According to HISS, a substitutional O impurity at the F site (next to 1 Co and 2 Mg) in CoF₄Mg [Cmmm, No. 65] (12.5% O-doped, +1% (001) epitaxial strain ({001} in tetragonal indexing)) (remark: doubtful) has a calculated largest energy gap near the Fermi level of 3.820 eV.
According to HSE06, a substitutional Sr impurity at the Ba site in BaLiP [P-6m2, No. 187] (1/8 substitution) has a calculated largest energy gap near the Fermi level of 1.412 eV and a calculated highest occupied to lowest unoccupied eigenvalue gap of 1.412 eV.
According to r2SCAN+D3(BJ)-ATM, a substitutional Bi impurity at the Te site in CuInTe₂ (copper indium telluride) [I-42d, No. 122] (1/16 substitution) (remark: doubtful: the moment doesn't fit the electron count, so bands are partly filled on this k-mesh) has a calculated largest energy gap near the Fermi level of 0.212 eV and a calculated highest occupied to lowest unoccupied eigenvalue gap of 0.000 eV. In the lab, undoped CuInTe2 (chalcopyrite, I-42d) shows a band gap of 0.95 eV (298 K).
At the HSE06 level, a neutral S-on-Mn antisite in Mn2SCl2 [C2/m] (30-atom cell) shows a calculated largest energy gap near the Fermi level of 1.770 eV, a calculated highest occupied to lowest unoccupied eigenvalue gap of 0.515 eV, a total spin moment m_s of the cell of 5 μB and a largest local spin magnetic moment μ_spin of 4.516 μB.
At the HSE06 level, a substitutional Ga impurity at the As site (3-fold site) in As₄Cd₂Ge [Pnma, No. 62] (1/16 substitution) shows a calculated largest energy gap near the Fermi level of 0.621 eV and a calculated highest occupied to lowest unoccupied eigenvalue gap of 0.621 eV.
At the HSE06 level, a neutral native Sn interstitial in K₂Se₃Sn [P-1, No. 2] (36-site supercell) shows a calculated largest energy gap near the Fermi level of 1.988 eV and a calculated highest occupied to lowest unoccupied eigenvalue gap of 1.988 eV.
According to TM, a substitutional S impurity at the O site (site 3 of 3) in Cs₃O₅Re [Cmcm, No. 63] (1/20 substitution) has a calculated largest energy gap near the Fermi level of 2.142 eV and a calculated highest occupied to lowest unoccupied eigenvalue gap of 2.142 eV.
At the r2SCAN+rVV10 level, an ultrathin sheet of BiSb₂ScSe₆ shows a calculated largest energy gap near the Fermi level of 1.106 eV and a calculated highest occupied to lowest unoccupied eigenvalue gap of 1.106 eV.
At the GGA-PBEsol level, Al₁₁O₁₈Rh [P1, No. 1] (pair arrangement: intermediate) (remark: doubtful: the cells may differ in a second way, such as a distortion that only some of them made, so their differences needn't come from the stated change) shows a calculated largest energy gap near the Fermi level of 1.492 eV and a calculated highest occupied to lowest unoccupied eigenvalue gap of 1.492 eV.
According to HSE06, Cl₆In₂ScTl [R3, No. 146] has a calculated largest energy gap near the Fermi level of 4.117 eV and a calculated highest occupied to lowest unoccupied eigenvalue gap of 4.117 eV.
According to HSE06, CaCl₂I₂Rb₂ [I4/mmm, No. 139] has a calculated largest energy gap near the Fermi level of 5.197 eV and a calculated highest occupied to lowest unoccupied eigenvalue gap of 5.197 eV.
At the AM05 level, a substitutional Ta impurity at the Al site in AlSb (aluminum antimonide) (1/27 substitution) (remark: doubtful) shows a calculated largest energy gap near the Fermi level of 0.418 eV. Measurements on undoped AlSb (sphalerite, F-43m) find a band gap of 1.6 eV (298 K).
According to HSE06, Ir substituting for Ge in GeS2 [I-42d] (25% Ir) has a calculated largest energy gap near the Fermi level of 0.768 eV and a calculated highest occupied to lowest unoccupied eigenvalue gap of 0.000 eV. Measurements on undoped GeS2 (phase not stated) find a band gap of 3.4 eV.
At the r2SCAN+D3(BJ)-ATM level, a substitutional S impurity at the N site in NO₂SrTa [I4cm, No. 108] (1/8 substitution) shows a calculated largest energy gap near the Fermi level of 1.811 eV and a calculated highest occupied to lowest unoccupied eigenvalue gap of 0.000 eV. In the lab, undoped NO2SrTa (I4/mcm) shows a band gap of 2.1 eV.
According to r²SCAN, a substitutional As impurity at the S site (site 4 of 7) in Cd₄S₇Zn₃ [Imm2, No. 44] (1/14 substitution) has a calculated largest energy gap near the Fermi level of 1.242 eV and a calculated highest occupied to lowest unoccupied eigenvalue gap of 0.000 eV.
According to OFR2, the neutral Zn vacancy (site 2 of 3) in ordered Hg₀.₂₅Zn₀.₇₅S₀.₇₅Te₀.₂₅ [R3m, No. 160] (32-site supercell) has a calculated largest energy gap near the Fermi level of 0.234 eV and a calculated highest occupied to lowest unoccupied eigenvalue gap of 0.000 eV.
According to HSE06, Mg₆NiO₈ [Fm-3m, No. 225] (remark: doubtful) has a calculated largest energy gap near the Fermi level of 3.196 eV.
According to r2SCAN+D3(BJ)-ATM, the neutral O vacancy in a sheet of CaClO (24-site supercell) has a calculated largest energy gap near the Fermi level of 3.883 eV and a calculated highest occupied to lowest unoccupied eigenvalue gap of 3.883 eV.
According to BEEF-vdW, BaNiO₂ [Cmcm, No. 63] has a calculated largest energy gap near the Fermi level of 0.610 eV and a calculated highest occupied to lowest unoccupied eigenvalue gap of 0.610 eV.
At the HSEsol level, a substitutional Ir impurity at the Cu site in 3R-copper aluminum oxide (1/16 substitution) shows a calculated largest energy gap near the Fermi level of 1.750 eV, a total spin moment m_s of the cell of 2 μB and a largest local spin magnetic moment μ_spin of 1.536 μB.
According to GGA-PBEsol, Mn substituting for Al in Ga2AlN3 [Cc] (1 in 6) has a calculated largest energy gap near the Fermi level of 0.870 eV and a calculated highest occupied to lowest unoccupied eigenvalue gap of 0.000 eV. As measured, Ga2AlN3 (alloy, P63mc) has a band gap of 4.09 eV (film, photoluminescence peak).
According to HSE06, Cs₂Hg₃I₈ [Cm, No. 8] has a calculated largest energy gap near the Fermi level of 2.699 eV and a calculated highest occupied to lowest unoccupied eigenvalue gap of 2.699 eV.
At the OFR2 level, LN-type zinc metastannate shows a calculated largest energy gap near the Fermi level of 1.347 eV and a calculated highest occupied to lowest unoccupied eigenvalue gap of 1.347 eV. In experiments on it, the band gap is 3.4 eV.
At the optB86b-vdW level, a substitutional Se impurity at the As site in As₂K₂Si [Ibam, No. 72] (1/12 substitution) shows a calculated largest energy gap near the Fermi level of 0.565 eV and a calculated highest occupied to lowest unoccupied eigenvalue gap of 0.174 eV.